- rhombohedral CrCl3 (space group R-3): rev-vdW-DF2 volume 21.8 Å³ per atom; vs expt.: CrCl3 (P3212): volume = 22.60 Å³/atom (diffraction)
- ordered Cd0.5Zn0.5Se (space group No. 156), (11-20)-oriented surface, 8.3 Å slab: HSE06@PBE calculated minimum direct energy gap 2.657 eV; vs expt.: bulk Cd0.5Zn0.5Se (alloy, F-43m): band gap = 2.1 eV (experimental value quoted from Adachi's 2009 compilation)